DFT results

Within optB88-vdW, MnCo3 (Pm-3m) (remark: doubtful) is found to have a density of states within about 0.2 eV of the Fermi level of 2.000 states/eV per atom and a mean Fermi velocity of 2.135 10⁵ m/s. Within RPBE, face-centered cubic Ir (at 1.5 GPa) is found to have a density of states within about 0.2 eV of the Fermi level of 0.982 states/eV per atom, a mean Fermi velocity of 7.462 10⁵ m/s, a Drude plasma energy (mean over directions) of 10.33 eV and a resistivity times mean free path, ρλ (mean over directions) of 3.755 10⁻¹⁶ Ω m². In the lab, Ir (Fm-3m) shows a product of resistivity and mean free path of 3.8 10⁻¹⁶ Ω m² (film, 295 K, by Fuchs' model, Fuchs-Sondheimer fit of resistivity against thickness). B20 NiSi (No. 198) (+1.6% biaxial strain in the (001) plane) was studied in WC, where its density of states within about 0.2 eV of the Fermi level equals 0.331 states/eV per atom. Within RPBE, HfTi$_3$C$_2$N$_2$ (No. 25) (+3% uniaxial strain along [010]) is found to have a density of states within about 0.2 eV of the Fermi level of 0.291 states/eV per atom. Within GGA-PBEsol, WRuO4 (Cmmm) (-1.5% biaxial strain in the (100) plane) is found to have a density of states within about 0.2 eV of the Fermi level of 0.445 states/eV per atom, an energy relative to the unstrained cell of 10.33 meV/atom and a mean in-plane stress, positive in tension of -10.38 GPa. A two-dimensional structure of TiSe$_2$ was studied in LDA (VWN)+SOC, where its density of states within about 0.2 eV of the Fermi level equals 0.294 states/eV per atom. Within WC, Co$_4$SiGe$_3$ (No. 6) is found to have a density of states within about 0.2 eV of the Fermi level of 0.760 states/eV per atom. Be$_3$Cu (No. 12) (-2% biaxial strain in the (010) plane) was studied in DFT-LDA, where its density of states within about 0.2 eV of the Fermi level equals 0.148 states/eV per atom, its energy relative to the unstrained cell equals 3.651 meV/atom and its mean in-plane stress, positive in tension equals -3.492 GPa. Within DFT-LDA, NbMoCr$_2$Al$_2$C$_2$ (No. 156) is found to have a density of states within about 0.2 eV of the Fermi level of 0.603 states/eV per atom. Within GGA-PBEsol, SnGe (No. 12) (+4.5% biaxial strain in the (010) plane, other dimensions held) is found to have a density of states within about 0.2 eV of the Fermi level of 0.493 states/eV per atom, an energy relative to the unstrained cell of 39.39 meV/atom and a mean in-plane stress, positive in tension of 5.285 GPa. HfWO$_4$ (No. 65) (-1.5% biaxial strain in the (001) plane, other dimensions held) was studied in GGA-PBE, where its density of states within about 0.2 eV of the Fermi level equals 0.738 states/eV per atom, its energy relative to the unstrained cell equals 8.917 meV/atom and its mean in-plane stress, positive in tension equals -8.075 GPa. Within DFT-LDA, Ni$_2$Ga$_2$N (No. 123) (on the lattice of Ni2Fe2N) is found to have a density of states within about 0.2 eV of the Fermi level of 0.305 states/eV per atom and a largest spin moment on one atom of 0.000 μB.